{"formula": "B5N2P2As", "sg": "I-4m2", "case": "at 5 GPa", "xc": "r²SCAN", "volume change [%]": -2.299}
{"formula": "Sr2ZnSbBi", "sg": "Pmmn", "xc": "r²SCAN", "heat of formation [eV per atom]": -0.94}
{"formula": "ordered CaS0.25Se0.75", "sg": "Cmmm", "case": "-3.6% biaxial strain parallel to (001), zero out-of-plane strain", "xc": "GGA-PBEsol", "minimum optical phonon frequency ω_min at the Γ point (imaginary modes negative) [cm-1]": 83.56, "mean high-frequency relative permittivity": 5.943, "orientationally averaged refractive index in the long-wavelength limit": 2.438}
{"formula": "HfNb2CN2", "sg": "I4mm", "xc": "optB88-vdW", "heat of formation [eV per atom]": -1.31}
{"formula": "Sr2CrWO6", "sg": "I4/m", "xc": "HSE", "net magnetization [Bohr magnetons per atom]": 0.20}
{"formula": "MgAgGaSe3", "sg": "Cm", "xc": "GGA-PBEsol", "remark": "doubtful: the gap is so narrow that the bands may be inverted", "conduction-band effective mass [m_0]": 0.08}
{"formula": "Hf2SiP3", "sg": "P-4m2", "xc": "GGA-PBEsol", "remark": "without LO-TO splitting", "ω_max(Γ) [cm-1]": 330}
{"formula": "AuZn2AlTe4", "sg": "I-42m", "case": "on the lattice of AgZn2AlTe4", "xc": "HSE", "calculated direct band gap [eV]": 1.550}
{"formula": "SnZnMg4", "sg": "P4/mmm", "xc": "r²SCAN", "mass density [g/cm^3]": 3.246, "average nearest-neighbor distance [angstrom]": 2.827, "lattice parameter a [angstrom]": 4.627, "lattice parameter c [angstrom]": 6.721, "mean bond length between the Zn site and its 8 nearest neighbours [angstrom]": 2.811}
{"formula": "ScZrCdZn", "sg": "P4mm", "xc": "r2SCAN+D3(BJ)", "V/N [Å³/atom]": 19.6}
{"formula": "Pb3CdSTe3", "sg": "Amm2", "xc": "r²SCAN", "V/N [Å³/atom]": 33.2}
{"formula": "SnZn2GeN4", "sg": "I-4", "xc": "RPA@r2SCAN", "heat of formation [eV per atom]": -0.20}
{"formula": "arsenic selenide", "sg": "C2/m", "case": "uniaxial strain ∥ [010]: -1%", "xc": "PBE0", "calculated direct band gap [eV]": 1.710, "lab value": "unstrained As2Se3 (phase not stated): smallest direct gap 2.0 eV (single crystal, 300 K, optical absorption)"}
{"formula": "zinc-blende MgSe", "sg": "F-43m", "xc": "GGA-PBEsol", "energy relative to the NiAs-type phase [meV per atom]": 41.32}
{"formula": "Al3BP3As", "sg": "Pmm2", "xc": "HSE", "heat of formation [eV per atom]": -0.44}
{"formula": "SnPd2Au", "sg": "I-4m2", "xc": "HSE", "remark": "doubtful: it includes the strain energy of another functional's geometry", "heat of formation [eV per atom]": -0.46}
{"formula": "Hf2TiSe6", "sg": "R-3", "case": "-1.5% biaxial strain in the (0001) plane", "xc": "rVV10", "V/N [Å³/atom]": 24.2}
{"formula": "Ga4BP4Sb", "sg": "R3m", "case": "under 3 GPa pressure", "xc": "GGA-PBEsol", "V/N [Å³/atom]": 19.1}
{"formula": "InHfSe2", "sg": "R-3m", "xc": "r2SCAN+SOC", "calculated band-gap energy [eV]": 0.00}
{"formula": "TiAs2S6", "sg": "R3", "case": "+1.5% (0001) biaxial strain", "xc": "HSE06+D3", "calculated band-gap energy [eV]": 2.28}
{"formula": "Zr3In", "sg": "Pm-3n", "xc": "MS-PBEl", "heat of formation [eV per atom]": -0.29}
{"formula": "Zn2Hg2CdTe5", "sg": "R3m", "xc": "MGGAC", "conduction-band effective mass [m_0]": 0.12}
{"formula": "2H-niobium disulphide", "xc": "rev-vdW-DF2", "remark": "without LO-TO splitting", "ω_max(Γ) [cm-1]": 400, "lab value": "NbS2 (3-layer polytype, R3m): highest zone-centre phonon 450 cm⁻¹ (Raman spectroscopy)"}
{"formula": "BaNiSn3", "sg": "I4mm", "case": "+1% biaxial strain in the (001) plane", "xc": "GGA-PBEsol", "remark": "without LO-TO splitting", "ω_max(Γ) [cm-1]": 203}
{"formula": "CdMg2Se2Te", "sg": "Cmc21", "xc": "r²SCAN", "conduction-band effective mass [m_0]": 0.19}
{"formula": "PtTa", "sg": "P4/nmm", "xc": "DFT-LDA", "remark": "doubtful: it includes the strain energy of another functional's geometry", "heat of formation [eV per atom]": -0.61}
{"formula": "tetragonal lanthanum vanadate", "xc": "HSE03", "calculated band-gap energy [eV]": 4.26, "lab value": "LaVO4 (P21/c): optical gap 3.4 eV (roughly, from a Tauc plot that assumes an indirect gap, at room temperature, by diffuse reflectance, on a polycrystal)"}
{"formula": "In2Ba", "sg": "Imma", "xc": "HSE", "calculated band-gap energy [eV]": 0.00}
{"formula": "Pd2SrP2", "sg": "I4/mmm", "xc": "GGA-PBEsol", "product of resistivity and electron mean free path along the c direction [10⁻¹⁶ Ω m²]": 9.934}
{"formula": "RbHO", "sg": "Cmc21", "xc": "GGA-PBEsol", "remark": "without LO-TO splitting", "ω_max(Γ) [cm-1]": 3300}
{"formula": "HfPbSe3Te", "sg": "P3m1", "xc": "rVV10", "near-Fermi-level density of states (DOS, window half-width ≈ 0.2 eV) [states/eV per atom]": 0.310, "shear modulus (VRH average) [GPa]": 11.57, "VRH Young's modulus [GPa]": 31.00, "c11 [GPa]": 76.63, "c12 [GPa]": 26.06, "c13 [GPa]": 17.75}
{"formula": "Pd2V3", "sg": "I4/mmm", "case": "same cell size and shape as V3Au2", "xc": "DFT-LDA", "near-Fermi-level density of states (DOS, window half-width ≈ 0.2 eV) [states/eV per atom]": 0.976}